Calculated properties

When unstrained Li2S (Fm-3m) is measured, the highest zone-centre phonon is 373 cm⁻¹ (powder, Raman spectroscopy). revPBE predicts that cubic dilithium sulfide (strained +3% in shear between [110] and [001]) (remark: without LO-TO splitting) has a highest zone-center phonon of 388 cm⁻¹.
GGA-PBEsol gives magnesium germanium nitride (MgGeN$_2$) (R$\bar{3}$m) (remark: without LO-TO splitting) a highest zone-center phonon of 670 cm⁻¹.
LDA predicts that Y$_2$ScInN$_4$ (R$\bar{3}$m) has a hole mass (harmonic mean over directions) of 0.541 m_e.
rev-vdW-DF2 predicts that K2Mg2SbP (Imma) (remark: doubtful: it includes the strain energy of another functional's geometry) has an energy of mixing from KMgSb and KMgP in the P4/nmm structure of 22.75 meV/atom.